Crystal; Symmetry; Case; Theory; Remark; Result; lab value
2H-WSe2; -; -; revTPSS; -; "lattice parameter a 3.271 Å; lattice constant c 13.586 Å"; a = 3.282, c = 12.96 Å (2H hexagonal, quoted from earlier work)
CsCl-type TlCl; -; r2SCAN-D4 optimized structure; r2SCAN; -; high-frequency dielectric constant ε∞ 4.97; electronic permittivity 5.1 (square of refractive index)
CaF2; Fm-3m; -; r²SCAN+D4; -; volume per atom 13.3 A^3/atom; volume 13.50 Å³/atom (100 K, diffraction)
GaNb4S8; F-43m; -; B3LYP; -; volume per atom 20.2 A^3/atom; volume 19.15 Å³/atom (50 K, diffraction)
orthorhombic CsCeCdSe3; Cmcm; -; r²SCANh; -; "lattice parameter a 4.427 Å; lattice parameter b 16.016 Å; lattice constant c 11.526 Å"; a = 4.388, b = 15.758, c = 11.424 Å (153 K, diffraction, on the paper's own axes)
rock-salt InTe; -; -; B3LYP; without LO-TO splitting; highest-frequency Γ mode without LO–TO splitting 56 cm-1; -
orthorhombic ZnSb; Pbca; -; HSE06; -; Debye temperature θD 263 K; Debye temperature 248 K (orthorhombic ZnSb, single crystal, calorimetric, heat capacity)
CrB-type YSi; Cmcm; -; PET-MAD (a learned potential that was trained on r²SCAN), at its own relaxed structure and not DFT's; -; heat of formation -0.92 eV/atom; formation enthalpy -135 kJ/mol (298 K)